Relaxed structures from a DFT study of interstitial Co in HfO2 (P21/c)

They can include metastable forms and reference structures, such as a clean host or a free molecule. Learned potentials proposed many of the starting structures, and made any amorphous part.

A periodic cell (CoHf24O48, charge +5, net moment 2 μB), relaxed in DD-RSH-CAM with forces of up to 0.13 eV/Å left:
73
Lattice="5.9776 -5.1817 -5.2301 5.9776 5.1817 -5.2301 3.3847 0 10.4407" pbc="T T T"
O 8.468 0.886 -7.025
Hf 10.108 -0.242 -6.711
Hf 7.292 2.339 -6.34
O 8.988 -1.777 -5.996
O 10.88 1.219 -5.305
O 6.214 -1.238 -5.16
O 11.331 -1.308 -5.129
O 6.365 4.01 -5.128
O 8.142 1.761 -4.458
O 8.059 -3.605 -4.424
Hf 9.842 -2.367 -4.11
Hf 9.911 2.672 -4.127
Hf 12.027 0.129 -3.755
Hf 6.999 0.226 -3.77
Hf 6.564 -4.939 -3.518
O 8.659 -0.89 -3.441
O 5.388 1.326 -2.759
O 10.54 1.311 -2.695
O 5.189 -3.797 -2.644
O 5.946 -1.395 -2.591
O 10.969 -1.316 -2.502
O 5.748 3.848 -2.487
O 7.582 -4.349 -1.835
O 7.629 0.834 -1.84
O 12.832 0.918 -1.799
Hf 4.577 -0.247 -1.722
O 2.505 0.754 -1.573
Hf 9.355 -0.223 -1.515
Hf 6.511 2.385 -1.104
Hf 6.504 -2.807 -1.03
O 8.191 3.466 -0.891
O 8.216 -1.763 -0.799
O 3.092 -1.567 -0.785
O 4.761 1.133 -0.098
O 9.97 1.272 -0.126
Co 2.615 0.017 0.009
O 5.421 -1.313 0.063
O 10.493 -1.248 0.104
O 7.129 1.747 0.766
O 12.268 1.739 0.752
O 7.216 -3.489 0.862
Hf 8.925 -2.362 1.09
Hf 8.878 2.773 1.066
Hf 6.023 0.199 1.531
Hf 11.127 0.22 1.496
O 2.642 -0.753 1.574
O 7.728 -0.853 1.795
O 12.863 -0.844 1.817
O 7.785 4.31 1.838
O 9.657 -3.849 2.534
O 9.55 1.346 2.485
O 4.436 1.355 2.52
O 4.827 -1.31 2.696
O 10.023 -1.305 2.696
O 10.11 3.837 2.708
O 6.739 0.891 3.409
Hf 8.443 -0.169 3.664
Hf 3.379 -0.116 3.724
Hf 8.628 4.923 3.701
Hf 10.598 -2.667 4.12
Hf 5.493 -2.702 4.177
Hf 5.607 2.414 4.155
O 7.274 -1.729 4.374
O 7.35 3.521 4.446
O 4.053 1.254 5.129
O 9.173 1.304 5.092
O 9.114 -3.899 5.158
O 4.479 -1.232 5.33
O 6.335 1.73 6.094
Hf 7.999 -2.382 6.238
Hf 8.018 2.798 6.298
Hf 5.154 0.177 6.721
O 6.921 -0.837 7.044

A periodic cell (CoHf24O48, charge +2, net moment 1 μB), relaxed in DD-RSH-CAM:
73
Lattice="5.9776 -5.1817 -5.2301 5.9776 5.1817 -5.2301 3.3847 0 10.4407" pbc="T T T"
O 8.468 0.888 -7.038
Hf 10.137 -0.218 -6.712
Hf 7.258 -2.746 -6.329
Hf 7.285 2.366 -6.337
O 8.993 -1.733 -6.006
O 10.855 1.256 -5.318
O 6.231 -1.257 -5.15
O 11.32 -1.271 -5.108
O 6.24 3.955 -5.099
O 8.093 1.733 -4.462
O 8.053 -3.551 -4.442
Hf 9.802 -2.367 -4.131
Hf 9.828 2.745 -4.14
Hf 6.95 0.217 -3.756
Hf 12.014 0.195 -3.696
Hf 6.662 -4.97 -3.552
O 8.619 -0.888 -3.43
O 5.361 1.328 -2.769
O 5.231 -3.815 -2.668
O 10.442 1.317 -2.728
O 5.878 -1.368 -2.571
O 10.909 -1.345 -2.502
O 5.747 3.852 -2.469
O 7.59 -4.329 -1.809
O 7.618 0.855 -1.838
O 12.744 0.87 -1.824
Hf 4.447 -0.214 -1.687
O 2.543 0.819 -1.716
Hf 9.343 -0.219 -1.525
Hf 14.443 -0.21 -1.539
Hf 6.47 -2.804 -1.053
Hf 6.479 2.379 -1.084
O 8.18 -1.733 -0.804
O 3.056 -1.63 -0.795
O 8.179 3.462 -0.849
O 4.866 1.224 -0.138
O 9.995 1.258 -0.131
Co 2.568 0.001 -0.003
O 5.381 -1.271 0.064
O 10.475 -1.26 0.104
O 7.199 -3.47 0.802
O 7.182 1.728 0.775
O 12.291 1.73 0.775
Hf 8.913 -2.377 1.076
Hf 8.911 2.8 1.065
Hf 6.028 0.208 1.512
Hf 11.128 0.217 1.497
O 2.588 -0.819 1.709
O 7.728 -0.871 1.796
O 12.851 -0.858 1.812
O 7.749 4.304 1.811
O 9.61 -3.843 2.509
O 4.44 1.325 2.481
O 9.562 1.343 2.474
O 4.883 -1.339 2.693
O 10.029 -1.319 2.701
O 10.053 3.856 2.722
O 6.744 0.876 3.391
Hf 3.369 -0.186 3.688
Hf 8.457 -0.197 3.669
Hf 5.58 -2.806 4.127
Hf 5.582 2.38 4.138
O 7.294 -1.712 4.401
O 7.31 3.453 4.427
O 9.114 -3.913 5.138
O 4.022 1.247 5.103
O 9.152 1.27 5.08
O 4.493 -1.249 5.33
O 6.315 1.716 6.051
Hf 8.024 -2.379 6.256
Hf 8.014 2.801 6.287
Hf 5.146 0.184 6.745
O 6.903 -0.856 7.013

A periodic cell (CoHf24O48, charge +2, net moment 3 μB), relaxed in DD-RSH-CAM with forces of up to 0.29 eV/Å left:
73
Lattice="5.9776 -5.1817 -5.2301 5.9776 5.1817 -5.2301 3.3847 0 10.4407" pbc="T T T"
O 8.462 0.874 -7.042
Hf 10.13 -0.225 -6.704
Hf 7.253 -2.736 -6.334
Hf 7.297 2.366 -6.346
O 8.986 -1.732 -5.999
O 10.858 1.246 -5.311
O 6.228 -1.247 -5.157
O 11.314 -1.28 -5.102
O 6.268 3.97 -5.097
O 8.1 1.731 -4.468
O 8.022 -3.511 -4.407
Hf 9.789 -2.367 -4.122
Hf 9.833 2.734 -4.134
Hf 6.956 0.223 -3.764
Hf 12.016 0.188 -3.694
Hf 6.658 -4.964 -3.531
O 8.625 -0.875 -3.427
O 5.367 1.328 -2.775
O 5.226 -3.814 -2.659
O 10.445 1.314 -2.725
O 5.883 -1.369 -2.579
O 10.907 -1.345 -2.498
O 5.742 3.853 -2.463
O 7.585 -4.331 -1.795
O 2.551 0.856 -1.768
O 7.616 0.859 -1.839
O 12.746 0.869 -1.825
Hf 4.451 -0.22 -1.708
Hf 9.341 -0.216 -1.521
Hf 14.45 -0.206 -1.541
Hf 6.472 2.377 -1.078
Hf 6.466 -2.802 -1.043
O 3.086 -1.671 -0.831
O 8.177 -1.731 -0.803
O 8.168 3.461 -0.831
O 4.839 1.21 -0.14
O 9.996 1.259 -0.131
Co 2.568 0.001 -0.003
O 5.381 -1.271 0.067
O 10.475 -1.261 0.103
O 7.197 -3.472 0.806
O 7.172 1.723 0.776
O 12.295 1.729 0.775
Hf 8.909 -2.375 1.075
Hf 8.908 2.799 1.066
Hf 6.021 0.204 1.513
Hf 11.13 0.215 1.494
O 2.58 -0.856 1.76
O 7.725 -0.87 1.797
O 12.854 -0.861 1.812
O 7.749 4.3 1.815
O 9.602 -3.837 2.505
O 4.436 1.321 2.483
O 9.564 1.344 2.471
O 4.891 -1.346 2.697
O 10.026 -1.315 2.698
O 10.057 3.86 2.72
O 6.744 0.88 3.387
Hf 3.367 -0.201 3.69
Hf 8.455 -0.189 3.666
Hf 5.584 -2.808 4.127
Hf 5.585 2.381 4.136
O 7.296 -1.711 4.397
O 7.32 3.458 4.427
O 9.113 -3.912 5.135
O 4.025 1.248 5.103
O 9.158 1.278 5.074
O 4.491 -1.249 5.33
O 6.326 1.718 6.033
Hf 8.028 -2.381 6.245
Hf 8.021 2.804 6.281
Hf 5.149 0.199 6.743
O 6.908 -0.854 6.998

A periodic cell (CoHf24O48, charge -1), relaxed in DD-RSH-CAM with forces of up to 0.21 eV/Å left:
73
Lattice="5.9776 -5.1817 -5.2301 5.9776 5.1817 -5.2301 3.3847 0 10.4407" pbc="T T T"
O 8.43 0.793 -7.029
Hf 10.181 -0.202 -6.735
Hf 7.303 -2.79 -6.316
Hf 7.314 2.353 -6.312
O 9.025 -1.717 -6
O 10.9 1.242 -5.361
O 6.217 -1.246 -5.133
O 11.333 -1.237 -5.099
O 6.199 3.922 -5.104
O 8.017 -3.412 -4.367
O 8.033 1.754 -4.448
Hf 9.783 -2.266 -4.099
Hf 6.785 -4.975 -3.676
Hf 6.867 0.252 -3.711
Hf 11.995 0.26 -3.709
O 8.601 -0.799 -3.424
O 5.274 -3.85 -2.731
O 5.32 1.348 -2.713
O 10.464 1.38 -2.735
O 5.809 -1.345 -2.559
O 10.905 -1.272 -2.494
O 5.751 3.86 -2.478
O 7.629 -4.339 -1.843
O 2.494 0.886 -1.821
O 7.617 0.893 -1.82
O 12.758 0.902 -1.83
Hf 4.204 -0.257 -1.493
Hf 9.338 -0.174 -1.535
Hf 14.45 -0.215 -1.537
Hf 6.478 -2.804 -1.134
Hf 6.43 2.373 -1.066
O 3.141 -1.926 -0.984
O 8.24 -1.751 -0.857
O 8.134 3.471 -0.782
O 4.812 1.312 -0.091
O 9.986 1.26 -0.117
O 5.622 -1.357 0.02
O 10.482 -1.253 0.114
O 7.246 -3.505 0.754
Co 3.443 0.319 0.839
O 7.159 1.703 0.778
O 12.299 1.708 0.797
Hf 3.849 -2.267 0.971
Hf 8.905 -2.378 1.066
Hf 8.864 2.793 1.095
Hf 5.932 0.161 1.518
Hf 11.128 0.203 1.518
O 7.717 -0.921 1.819
O 12.84 -0.878 1.805
O 7.712 4.297 1.83
O 2.48 -0.931 1.853
O 9.557 -3.848 2.492
O 9.553 1.325 2.485
O 4.445 1.429 2.561
O 10.035 -1.346 2.715
O 10.023 3.846 2.735
O 4.929 -1.316 2.791
O 6.751 0.877 3.405
Hf 3.353 -0.224 3.731
Hf 8.444 -0.216 3.671
Hf 5.573 -2.807 4.142
Hf 5.582 2.383 4.141
O 7.285 -1.712 4.433
O 7.291 3.474 4.428
O 9.133 -3.92 5.098
O 4.032 1.233 5.124
O 9.102 1.255 5.104
O 4.454 -1.275 5.361
O 6.318 1.72 6.017
Hf 8.032 -2.347 6.302
Hf 8.027 2.794 6.311
Hf 5.144 0.208 6.758
O 6.847 -0.87 7.012

A periodic cell (CoHf24O48, charge -1, net moment 2 μB), relaxed in DD-RSH-CAM with forces of up to 0.16 eV/Å left:
73
Lattice="5.9776 -5.1817 -5.2301 5.9776 5.1817 -5.2301 3.3847 0 10.4407" pbc="T T T"
O 8.439 0.813 -7.043
Hf 10.18 -0.188 -6.735
Hf 7.295 -2.793 -6.312
Hf 7.318 2.355 -6.317
O 9.015 -1.705 -6.008
O 10.892 1.269 -5.354
O 6.211 -1.243 -5.147
O 11.338 -1.199 -5.108
O 6.192 3.917 -5.102
O 8.042 1.735 -4.469
O 7.972 -3.363 -4.344
Hf 9.795 -2.256 -4.133
Hf 6.877 0.246 -3.724
Hf 12.004 0.268 -3.708
O 8.622 -0.786 -3.439
O 5.272 -3.846 -2.721
O 5.333 1.342 -2.742
O 10.47 1.365 -2.727
O 5.826 -1.346 -2.563
O 10.909 -1.313 -2.5
O 5.721 3.863 -2.473
O 7.62 -4.346 -1.817
O 2.507 0.862 -1.765
O 7.632 0.888 -1.834
O 12.761 0.906 -1.824
Hf 4.272 -0.241 -1.499
Hf 9.343 -0.18 -1.539
Hf 14.441 -0.217 -1.527
Hf 6.481 -2.799 -1.129
Hf 6.468 2.388 -1.099
O 3.12 -1.88 -0.95
O 8.248 -1.755 -0.858
O 8.143 3.49 -0.715
O 4.914 1.405 -0.163
O 9.992 1.258 -0.12
O 5.638 -1.337 0.014
O 10.487 -1.256 0.109
O 7.25 -3.502 0.759
O 7.186 1.69 0.781
O 12.302 1.712 0.791
Co 3.339 0.348 0.85
Hf 3.825 -2.271 0.981
Hf 8.912 -2.377 1.064
Hf 8.872 2.792 1.114
Hf 5.952 0.165 1.483
Hf 11.128 0.205 1.51
Hf 0.807 0.184 1.588
O 7.716 -0.916 1.812
O 12.834 -0.875 1.799
O 7.712 4.294 1.849
O 2.397 -1.063 1.987
O 9.575 -3.851 2.495
O 9.554 1.322 2.486
O 4.381 1.359 2.473
O 10.032 -1.344 2.712
O 10.025 3.848 2.745
O 4.912 -1.316 2.769
O 6.728 0.88 3.38
Hf 3.34 -0.253 3.744
Hf 8.444 -0.214 3.664
Hf 5.57 -2.803 4.136
Hf 5.573 2.368 4.132
O 7.278 -1.701 4.433
O 7.28 3.462 4.428
O 9.124 -3.921 5.102
O 4.037 1.235 5.11
O 9.1 1.253 5.088
O 4.472 -1.278 5.377
O 6.312 1.712 6.022
Hf 8.034 -2.352 6.297
Hf 8.019 2.792 6.306
Hf 5.157 0.197 6.773
O 6.862 -0.871 7.03

A periodic cell (CoHf24O48, atomic moments summing to 1.1 μB), relaxed in r2SCAN with forces of up to 0.20 eV/Å left:
73
Lattice="5.9776 -5.1817 -5.2301 5.9776 5.1817 -5.2301 3.3847 0 10.4407" pbc="T T T"
O 8.459 0.821 -7.042
Hf 10.192 -0.221 -6.763
Hf 7.298 -2.813 -6.337
Hf 7.312 2.346 -6.321
O 9.033 -1.746 -6.045
O 10.871 1.233 -5.362
O 6.23 -1.256 -5.154
O 11.353 -1.255 -5.127
O 6.21 3.907 -5.12
O 8.059 1.718 -4.452
O 7.953 -3.359 -4.353
Hf 9.774 -2.272 -4.141
Hf 6.879 0.23 -3.732
Hf 12.007 0.223 -3.72
O 8.615 -0.803 -3.447
O 5.269 -3.862 -2.732
O 5.307 1.316 -2.74
O 10.445 1.337 -2.75
O 5.829 -1.37 -2.568
O 10.914 -1.34 -2.51
O 5.766 3.825 -2.495
O 7.616 -4.385 -1.821
O 2.508 0.827 -1.771
O 7.611 0.853 -1.817
O 12.746 0.856 -1.828
Hf 4.267 -0.277 -1.567
Hf 9.343 -0.209 -1.542
Hf 14.453 -0.243 -1.548
Hf 6.477 -2.833 -1.131
Hf 6.443 2.351 -1.087
O 3.092 -1.812 -0.888
O 8.223 -1.775 -0.87
O 8.153 3.424 -0.803
O 4.838 1.238 -0.134
O 9.984 1.238 -0.131
O 5.537 -1.351 0.02
O 10.491 -1.273 0.097
O 7.225 -3.501 0.768
O 7.163 1.693 0.789
O 12.3 1.707 0.789
Co 3.385 0.367 0.869
Hf 3.85 -2.349 1.016
Hf 8.919 -2.397 1.054
Hf 8.888 2.772 1.084
Hf 5.989 0.146 1.5
Hf 11.129 0.196 1.501
Hf 0.81 0.188 1.553
O 2.498 -1.008 1.846
O 7.737 -0.915 1.785
O 12.848 -0.88 1.775
O 7.731 4.285 1.798
O 9.566 -3.869 2.474
O 4.391 1.327 2.454
O 9.546 1.308 2.477
O 4.931 -1.353 2.746
O 10.05 -1.359 2.7
O 10.045 3.823 2.717
O 6.732 0.843 3.394
Hf 3.355 -0.267 3.727
Hf 8.465 -0.234 3.665
Hf 5.582 -2.834 4.128
Hf 5.584 2.356 4.126
O 7.296 -1.739 4.396
O 7.293 3.433 4.4
O 9.112 -3.942 5.078
O 4.023 1.218 5.091
O 9.108 1.243 5.086
O 4.483 -1.288 5.348
O 6.308 1.709 6.028
Hf 8.051 -2.385 6.271
Hf 8.03 2.784 6.294
Hf 5.149 0.184 6.749
O 6.873 -0.883 6.995
